First-principles data

We ran rVV10 on an isolated sheet of Ga2TeSe (space group C2/m) (number of layers: 1) and found that its theoretical Eg^dir is 1.322 eV. As measured, GaTe0.5Se0.5 (alloy, monoclinic, C2/m) has a band gap of 1.8 eV (nanostructure, photoluminescence). We ran DFT (r2SCAN) on MoCs2O2S2 (space group C2/c) and found that its theoretical Eg^dir is 2.714 eV. When BaH4O2Br2 (space group C2/c) is calculated with DFT-LDA, the theoretical Eg^dir is 4.100 eV. We ran hybrid DFT (HSE06) on the (11-20) surface of GeSi6C (space group R3m) (7.4 Å film) (remark: doubtful) and found that its theoretical Eg^dir is 0.553 eV.